DFT results

Q: What does r2SCAN+SOC give for a neutral vacant Ga site (VGa) (12-fold site) in Ga2Ir (P-62m) (periodic cell with 27 atoms)?
A: The N(E) within ~0.4 eV of EF is 0.305 states/eV per atom.

Task: estimate the r²SCAN result for the (010) face of ordered Ta0.5Nb0.5Au (Cmm2) (film thickness 4.2 Å).
Answer: average nearest-neighbour interatomic distance 2.781 angstrom, geometric slab thickness excluding atomic radii 2.276 angstrom and shortest interatomic distance d_min 2.685 angstrom

Q: What does HSE06 give for the (010) face of PdTiSi (Pnma) (film thickness 5.6 Å) (remark: doubtful: it includes the strain energy of another functional's geometry)?
A: The E_surf is 2.39 J/m2.

Task: estimate the r²SCAN result for an In-for-Al substitution (InAl) in ordered Ga0.75Al0.25Sb (Pm) (1 in every 4 substituted).
Answer: substitution energy 0.15 eV

Q: What does SevenNet-0 (machine-learned potential) give for MoWCo4Ni2 (Cmmm)?
A: The atomic volume is 11.9 Å³/atom.

Q: What does r2SCAN+D3(BJ)-ATM give for the (100) surface of YZn2Ga2 (I4/mmm) (12.1 Å film)?
A: The N(E) within ~0.2 eV of EF is 0.343 states/eV per atom.

Task: estimate the r²SCAN result for a neutral vacant In site (VIn) in zincblende indium monoarsenide (F-43m) (32-site supercell, μ_As at the As-rich limit) (remark: doubtful).
Answer: E_form 2.77 eV

Task: estimate the r²SCAN result for the (100) face of RhZrMg2 (I4/mmm) (film thickness 8.6 Å).
Answer: average nearest-neighbour interatomic distance 2.748 angstrom, geometric slab thickness excluding atomic radii 7.097 angstrom and shortest interatomic distance d_min 2.583 angstrom

Q: What does PBEsol give for Li6CoO4 (P42/nmc)?
A: The maximum spin magnetic moment on a single atom is 2.326 μ_B.

Q: What does MACE-MPA-0 (machine-learned potential) give for a neutral O interstitial (O_i) in Cu2Au4Sr3 (C2/m) (27-atom supercell, referenced to the pure elements)?
A: The E_form is -2.74 eV.

Q: What does PBEsol give for InZnAgSe3 (Cm)?
A: The atomic volume is 25.6 Å³/atom.

Task: estimate the HISS result for a film with its surfaces parallel to the (010) planes of HgCd2Te3 (slab thickness ca. 14 Å, Miller indices {110} in the underlying cubic lattice, Se substitution at the outermost Te positions).
Answer: VBM depth below vacuum 5.88 eV

Task: estimate the PET-MAD-S 1.6 (machine-learned potential) result for Ta3Hf2Si4 (P21/c).
Answer: atomic volume 16.2 Å³/atom

Task: estimate the r²SCAN result for the (010) face of GaAg2S3 (Cc) (film thickness 6.0 Å).
Answer: average nearest-neighbour interatomic distance 2.306 angstrom, geometric slab thickness excluding atomic radii 4.555 angstrom and shortest interatomic distance d_min 2.202 angstrom

Q: What does MS0 give for a neutral vacant Y site (VY) in NiCoY2B2N2 (P-4m2) (32-atom supercell, referenced to the pure elements) (remark: doubtful: it includes the strain energy of another functional's geometry)?
A: The E_form is 4.51 eV.

Q: What does rVV10 give for a Si-for-Ga substitution (SiGa) (14-fold site) in Ga3CoSc (Pm-3m) (1 in every 18 substituted)?
A: The substitution energy is 0.19 eV.

Task: estimate the PBEsol result for the (10-10) face of CuZr6Te2 (P-62m) (film thickness 13.1 Å).
Answer: N(E) within ~0.2 eV of EF 1.185 states/eV per atom

Q: What does PBEsol give for a Pd-for-Cu substitution (PdCu) (site 2 of 5) in Cu10ZrSr (Pmmm) (1 in every 20 substituted)?
A: The substitution energy is -0.90 eV.

Task: estimate the r²SCAN result for the (001) face of PtIr2 (Cmcm) (film thickness 9.6 Å).
Answer: E_surf 2.74 J/m2

Q: What does r2SCAN+D3(BJ) give for PdNiPt2S8 (P-1)?
A: The atomic volume is 17.6 Å³/atom.

Task: estimate the HSE06 result for a Pb-for-Al substitution (PbAl) in AlRh3 (I4/mmm) (1 in every 8 substituted).
Answer: substitution energy 2.38 eV

Task: estimate the HISS result for a Pb-for-Ta substitution (PbTa) in TaZrHfSi6 (P2) (1 in every 4 substituted).
Answer: N(E) within ~0.4 eV of EF 0.242 states/eV per atom

Q: What does r²SCAN give for PbHfO3 (R-3c)?
A: The atomic volume is 13.8 Å³/atom.
Measurements on PbHfO3 (Pbam) find a volume of 14.10 Å³/atom (100 K, diffraction).

Q: What does HSE06 give for RhSrO6I (P312)?
A: The a is 5.183 angstrom, the c lattice constant is 5.394 angstrom, the density is 5.472 g/cm³, the average nearest-neighbour interatomic distance is 1.973 angstrom and the shortest interatomic distance d_min is 1.888 angstrom.

Q: What does HSE06 give for the (10-11) face of AlGa2Ca4 (R-3m) (film thickness 13.1 Å)?
A: The calculated band gap is 0.00 eV.

Task: estimate the r²SCAN result for Ir substituting for Si in 1T-SiTe2 (P-3m1) (1 in 9).
Answer: N(E) within ~0.4 eV of EF 0.352 states/eV per atom

Task: estimate the PBEsol result for Na3Ba3AsSb2 (P-62m).
Answer: B0 30 GPa

Task: estimate the HISS result for the (100) face of AlIn4AsSb4 (Imm2) (film thickness 9.0 Å).
Answer: calculated direct band gap 1.469 eV

Task: estimate the PBEsol result for a neutral vacant Hf site (VHf) (site 1 of 3) in Hf5ScN6 (C2/m) (36-atom supercell, referenced to the pure elements) (remark: doubtful).
Answer: E_form 2.39 eV

Q: What does r2SCAN+rVV10 give for a Ni-for-Cu substitution (NiCu) in Cd2Cu2Ba2S5 (C2/m) (1 in every 6 substituted)?
A: The substitution energy is 0.42 eV.

Task: estimate the r2SCAN+SOC result for a neutral Cu-on-Y antisite (CuY) in CuY2Mg2 (C2/c) (periodic cell with 30 atoms).
Answer: N(E) within ~0.4 eV of EF 0.769 states/eV per atom

Q: What does HISS+SOC give for the (100) face of barium aluminum sulfide (P4/nbm) (film thickness 11.5 Å)?
A: The VBM depth below vacuum is 7.28 eV.